DFT results

Crystal; Space group; System; Functional; Remark; Result; measured
Mo4ZrN5 (molybdenum zirconium nitride); Immm, #71; -; DFT (PBE); -; "density 8.535 g/cm³; mean distance to the nearest neighbour 2.142 Å; lattice constant a 2.997 Å; lattice constant b 4.295 Å; mean distance from the Mo site to its 6 nearest neighbours 2.223 Å"; -
Co3RuGeSi3; R3, #146; +1.6% uniaxial strain along [11-20], other dimensions held; PET-OMat-S (machine-learned potential); -; "energy relative to the unstrained cell 2.880 meV/atom; uniaxial stress, positive in tension 4.742 GPa"; -
sodium sulphide; P63/mmc, #194; -; HSE06@PBE; -; calculated smallest direct gap 2.590 eV; -
Ta3WC4 (tantalum tungsten carbide); R-3m, #166; at 10 GPa; PET-OMAD-S (machine-learned potential); -; volume 10.5 Å³/atom; -
YSc4N5 (yttrium scandium nitride); R-3m, #166; +1.6% biaxial strain in the (10-10) plane, other dimensions held; PET-MAD-S 1.6 (machine-learned potential); -; "energy relative to the unstrained cell 8.530 meV/atom; mean in-plane stress, positive in tension 6.880 GPa"; -
vacancy-ordered double perovskite cesium hexachloromolybdate(IV); -; -; DFT (PBE); -; "elastic constant C44 4.80 GPa; Poisson's ratio (Hill average) 0.317; longitudinal speed of sound in a polycrystal 2.031 km/s; transverse speed of sound in a polycrystal 1.051 km/s; elastic Debye temperature 109.0 K"; -
TaMo3S8; P-6m2; -0.5% biaxial strain in the (0001) plane; PBE+D3(BJ); -; calculated band gap 0.00 eV; -
KLaSn2O6; P4/mmm; +3% biaxial strain in the (001) plane, other dimensions held; HSE06@PBE; -; calculated smallest direct gap 2.994 eV; -
In2CS; P3m1, #156; -; DFT-LDA; without LO-TO splitting; highest zone-center phonon frequency 546 cm-1; -
Ge3Si3N8; P-6, #174; +2% biaxial strain in the (0001) plane; DFT (PBE); without LO-TO splitting; highest zone-center phonon frequency 920 cm-1; -
K2SrMn2F8 (potassium strontium manganese fluoride); R-3m, #166; -; PBE+U; -; "lattice constant a 6.392 Å; lattice constant c 20.72 Å"; -
MgSnAs2 (magnesium tin arsenide); R3m, #160; -; DFT (PBEsol); -; formation energy -0.22 eV/atom; -
Si2N2O; Cmc21; +2.4% uniaxial strain along [100]; PET-MAD-S 1.6+D3(BJ) (machine-learned potential); -; volume 11.9 Å³/atom; unstrained Si2N2O (Cmc21): volume 11.76 Å³/atom (diffraction)
Pt2Co2SiGe; Pm, #6; -; DFT (PBE); -; "density 12.70 g/cm³; mean distance to the nearest neighbour 2.376 Å; lattice constant a 5.473 Å; lattice constant b 3.831 Å; lattice constant c 7.594 Å; β of the conventional cell 90.76 °"; -
MgCdCo4O8; F-43m; -; DFT (PBE); -; "lattice constant a 8.314 Å; density 5.785 g/cm³; mean distance to the nearest neighbour 1.951 Å; shortest distance from Mg to its first shell of neighbours 2.017 Å; longest distance from Mg to its first shell of neighbours 2.017 Å"; -
La2LuAl3O9 (lanthanum lutetium aluminum oxide); Cmmm, #65; -; LAK; -; hole mass (harmonic mean over directions) 0.898 m_e; -